Comparing methods with experiment: resistivity at 300 K

FeB-type TiSi: calculated: phonons alone in r2SCAN, at 300 K 20.86 μΩ cm; DFT-PBEsol 19.6 μΩ cm; DFT (r2SCAN) 20.75 μΩ cm | lab: 63 μΩ cm (orthorhombic); 60 μΩ cm (300 K); 61 μΩ cm (B27)
Zr5Ge3 (P63/mcm): calculated: DFT-PBEsol 39.69 μΩ cm; DFT (r2SCAN) 44 μΩ cm; phonons alone in r2SCAN, at 300 K 42.41 μΩ cm | lab: 166 μΩ cm
TiFe (Pm-3m): calculated: DFT (r2SCAN) 6.61 μΩ cm; DFT-PBEsol 7.1 μΩ cm | lab: 16.7 μΩ cm (CsCl type, 298 K, residual resistivity ratio 8)
CsCl-type RuAl: calculated: DFT (r2SCAN) 6.883 μΩ cm; DFT-PBEsol 6.734 μΩ cm | lab: 14.3 μΩ cm (polycrystal, 300 K, van der Pauw)
C11b WSi2: calculated: DFT-PBEsol 10.69 μΩ cm; the Boltzmann equation for a metal (on r2SCAN's electron-phonon coupling, with PBEsol's spin-orbit correction) 11.38 μΩ cm; DFT (r2SCAN) 10.34 μΩ cm; PBEsol + spin-orbit coupling 11 μΩ cm | lab: 12.5 μΩ cm (293 K); 70 μΩ cm
alpha-Co (P63/mmc): calculated: phonons alone in PBEsol, with the spins held in order, at 300 K 2.56 μΩ cm | lab: 5.57 μΩ cm (near 273 K (temperature printed as 237 K)); 6.34 μΩ cm (hcp)
AlB2-type TaB2 (P6/mmm): calculated: DFT (r2SCAN) 11.7 μΩ cm; PBEsol + spin-orbit coupling 10 μΩ cm; DFT-PBEsol 9.521 μΩ cm | lab: 33 μΩ cm (298 K); 14 μΩ cm (295 K, handbook value)
Co2B (I4/mcm): calculated: phonons alone in PBEsol, with the spins held in order, at 300 K 15.22 μΩ cm; DFT-PBEsol 15 μΩ cm | lab: 33 μΩ cm (298 K)
CrB-type ScSi (Cmcm): calculated: phonons alone in r2SCAN, at 300 K 17.71 μΩ cm; DFT-PBEsol 17.15 μΩ cm; DFT (r2SCAN) 17.92 μΩ cm | lab: 30 μΩ cm (293 K)
orthorhombic Np: calculated: PBEsol + spin-orbit coupling 98 μΩ cm; DFT (r2SCAN) 81 μΩ cm | lab: 118 μΩ cm (293 K); 122 μΩ cm (α-Np, 293 K); 118.2 μΩ cm (295 K); 118.5 μΩ cm (295 K, residual resistivity subtracted)
Cu2Sb-type MnAlGe (P4/nmm): calculated: phonons alone in PBEsol, with the spins held in order, at 300 K 42.97 μΩ cm; DFT-PBEsol 43 μΩ cm | lab: 148 μΩ cm (in the basal plane, 300 K, four-probe)
B1 NbC: calculated: DFT-PBEsol 18 μΩ cm; DFT (r2SCAN) 23.32 μΩ cm | lab: 35 μΩ cm (298 K); 51 μΩ cm (cubic); 19 μΩ cm